First-principles data

## Ce$_{2}$Se$_{2}$BrCl (No. 115)
PBEsol results
lattice constant a: 4.323 Å
lattice constant c: 7.785 Å
density: 6.319 g/cm³
mean distance to the nearest neighbour: 2.947 Å
shortest distance from Se to its first shell of neighbours: 2.920 Å
longest distance from Se to its first shell of neighbours: 3.775 Å

## Zn$_{2}$CdMgO$_{4}$ (No. 6), (010) biaxial strain, ε = +2%
PBEsol results
lattice constant a: 5.438 Å
lattice constant b: 3.243 Å
lattice constant c: 5.936 Å
density: 5.258 g/cm³
mean distance to the nearest neighbour: 2.002 Å
shortest distance from Mg to its first shell of neighbours: 1.942 Å

## GeIBr$_{2}$ (No. 12), under an applied pressure of 3 GPa
HSE06+D3 results
lattice constant a: 6.633 Å
lattice constant b: 11.04 Å
lattice constant c: 7.426 Å
density: 4.672 g/cm³
mean distance to the nearest neighbour: 2.328 Å
shortest distance from Ge to its first shell of neighbours: 2.281 Å

## tungsten trioxide (No. 221)
HSE06 results
lattice constant a: 3.790 Å
density: 7.072 g/cm³
mean distance to the nearest neighbour: 1.895 Å
shortest distance from O to its first shell of neighbours: 1.895 Å
longest distance from O to its first shell of neighbours: 1.895 Å
expt.: a = 3.772 Å (powder); WO3 (P21/c): density 7.16 g/cm³ (specific gravity)

## dry ice (carbon dioxide), under an applied pressure of 2 GPa
HSE06+D3 results
lattice constant a: 5.377 Å
density: 1.880 g/cm³
mean distance to the nearest neighbour: 1.160 Å
shortest distance from C to its first shell of neighbours: 1.160 Å
longest distance from C to its first shell of neighbours: 1.160 Å
expt.: CO2 (dry ice, cubic, Pa-3) at ambient pressure: a = 5.624 Å (150 K); CO2 (solid, Pa-3) at ambient pressure: density 1.6 g/cm³ (solid CO2, low temperature)

## LaLuAl2O6 (P4/mmm)
r2SCAN results
lattice constant a: 3.722 Å
lattice constant c: 7.441 Å
density: 7.471 g/cm³
mean distance to the nearest neighbour: 2.001 Å

## Ge2As2Te5 (P-3m1), +1% uniaxial strain along [0001]
r2SCAN+rVV10 results
lattice constant a: 4.108 Å
lattice constant c: 17.05 Å
density: 6.220 g/cm³
mean distance to the nearest neighbour: 2.888 Å
shortest distance from As to its first shell of neighbours: 2.829 Å
longest distance from As to its first shell of neighbours: 3.019 Å
expt.: unstrained Ge2As2Te5 (trigonal, P-3m1): a = 4.084, c = 17.01 Å, density 6.3 g/cm³ (X-ray density)

## Nb$_{2}$Se (No. 129)
r2SCAN+D3(BJ) results
lattice constant a: 3.382 Å
lattice constant c: 9.841 Å
density: 7.813 g/cm³
mean distance to the nearest neighbour: 2.710 Å
shortest distance from Nb to its first shell of neighbours: 2.656 Å
longest distance from Nb to its first shell of neighbours: 3.382 Å

## SnGe$_{6}$Se$_{3}$Te$_{4}$ (No. 160), (0001) biaxial strain, ε = -0.75%
r2SCAN+rVV10 results
lattice constant a: 4.077 Å
lattice constant c: 75.09 Å
density: 5.998 g/cm³
mean distance to the nearest neighbour: 2.765 Å
shortest distance from Se to its first shell of neighbours: 2.669 Å
longest distance from Se to its first shell of neighbours: 3.113 Å

## Ba$_{3}$GeS$_{4}$ (No. 123)
HSE06 results
lattice constant a: 4.414 Å
lattice constant c: 12.36 Å
density: 4.226 g/cm³
mean distance to the nearest neighbour: 2.951 Å

## ZnMgS$_{2}$ (No. 115), (001) biaxial strain, ε = +0.75%
PBEsol results
lattice constant a: 3.911 Å
lattice constant c: 5.479 Å
density: 3.048 g/cm³
mean distance to the nearest neighbour: 2.366 Å
shortest distance from Zn to its first shell of neighbours: 2.344 Å
longest distance from Zn to its first shell of neighbours: 2.344 Å

## C12H14N4O6Zn (P-1), at 2 GPa
r2SCAN+D3(BJ) results
lattice constant a: 4.889 Å
lattice constant b: 6.150 Å
lattice constant c: 11.89 Å
density: 2.000 g/cm³
mean distance to the nearest neighbour: 1.176 Å
shortest distance from Zn to its first shell of neighbours: 2.085 Å
expt.: C12H14N4O6Zn (P-1): b = 6.469, c = 12.343 Å (single crystal, 273 K, single-crystal X-ray diffraction, on the paper's own axes)